| Compound | Symmetry | System | Functional | Remark | Result | lab value |
|---|---|---|---|---|---|---|
| Li2SnMoO6 | R3 | - | GW (G₀W₀@PBE) | - | calculated band-gap energy 3.37 eV | - |
| SrZn2Ge2 | I4/mmm | - | SevenNet-0 (machine-learned potential) | - | volume per atom 21.1 Å³/atom | - |
| rhombohedral MgZn5O6 | No. 146 | (0001) plane strained biaxially by -2% | MACE-MPA-0 (machine-learned potential) | - | volume per atom 12.1 Å³/atom | - |
| trigonal Ge2TaAsTe5 | No. 156 | - | r2SCAN+rVV10 | - | average DOS within approximately ±0.2 eV of the Fermi level 0.581 states/eV per atom | - |
| monoclinic Si2CO6 | No. 5 | - | PBEsol | - | volume per atom 10.4 Å³/atom | - |
| tetragonal La8O8STe3 | No. 123 | - | PBEsol | - | ρ_calc 6.550 g/cm^3; mean nearest-neighbour distance 2.582 angstrom; a 4.041 angstrom; c-axis length 25.68 angstrom; average distance from the La site to its 4 nearest neighbors 2.355 angstrom | - |
| rhombohedral antimony telluride | No. 166 | (0001) plane strained biaxially by +3% | PET-MAD-S 1.6+D3(BJ) (machine-learned potential) | - | lowest q = 0 optical phonon frequency ν_opt (minus sign if imaginary) 50.05 cm⁻¹ | - |
| rhombohedral NaNbS3 | No. 161 | - | HSE06 | - | calculated band-gap energy 1.39 eV | - |
| monoclinic ZrTi3Ge4Si4 | No. 5 | uniaxial [001] strain of +1% | PBE | - | average DOS within approximately ±0.4 eV of the Fermi level 0.380 states/eV per atom; strain energy per atom 1.478 meV atom⁻¹; uniaxial stress σ (positive in tension) 2.778 GPa | - |
| trigonal Ga4N3As | No. 156 | uniaxial [1-100] strain of +3% | r2SCAN+D4 | - | calculated band-gap energy 0.00 eV | - |
| L12 AlFe3 | - | - | r2SCAN | without LO-TO splitting | ω_max(Γ) 368 cm⁻¹ | - |
| trigonal YAl2N3 | No. 164 | - | PBE | without LO-TO splitting | ω_max(Γ) 699 cm⁻¹ | - |
| tetragonal Sr4MgZr3O10 | No. 119 | - | PBEsol | - | volume per atom 16.9 Å³/atom | - |
| trigonal CoNiCu | No. 156 | - | EAM (force field) | - | elastic stiffness constant C44 60.02 GPa; ν (Hill average) 0.302; polycrystalline longitudinal sound velocity 5.282 km/s; transverse wave speed c_T in a polycrystalline solid 2.810 km/s; Debye temperature (elastic) 417.1 K | - |
| monoclinic Ti2W3 | No. 12 | - | AM05 | - | volume per atom 15.7 Å³/atom | - |
| anti-Ruddlesden-Popper Sr4P2O | No. 139 | - | PBEsol | - | calculated minimum vertical band gap 1.220 eV | - |
| cubic KMnH3 | No. 221 | alternating spin-up and spin-down (001) planes | PBE | - | maximum spin magnetic moment on a single atom 4.042 μB | - |
| CsCl-type InY | - | - | LDA | - | volume per atom 24.5 Å³/atom | volume = 27.65 Å³/atom (diffraction) |
| tetragonal V2OTeI2 | No. 99 | P = 4 GPa | r2SCAN+rVV10 | - | a 3.840 angstrom; c-axis length 8.545 angstrom; ρ_calc 6.580 g/cm^3; mean nearest-neighbour distance 2.477 angstrom; shortest bond length from V to its first coordination sphere 1.938 angstrom; largest V–ligand distance in the first coordination shell 1.938 angstrom | - |
| cubic Ca2ZrTiO6 | No. 225 | - | SevenNet-l3i5 (machine-learned potential) | - | volume per atom 13.0 Å³/atom | - |
| monoclinic SnSi7C8 | No. 6 | [010]–[001] shear strain: +2.25% | PET-MAD-S 1.6 (machine-learned potential) | - | strain energy per atom 2.276 meV atom⁻¹; shear stress σ_s 2.992 GPa | - |
| rhombohedral BiSb3Te6 | No. 160 | (0001) plane strained biaxially by -3% | CHGNet 0.3.0+D3(BJ) (machine-learned potential) | - | volume per atom 31.7 Å³/atom | - |
| orthorhombic Sr2GaAl2Ge | No. 25 | (100) in-plane biaxial strain of +1.5%, no out-of-plane cell relaxation | PBEsol | - | calculated band-gap energy 0.00 eV | - |
| rhombohedral Hg2Zn5S6Te | No. 160 | (0001) plane strained biaxially by +2% | r2SCAN+D3(BJ) | - | volume per atom 22.8 Å³/atom | - |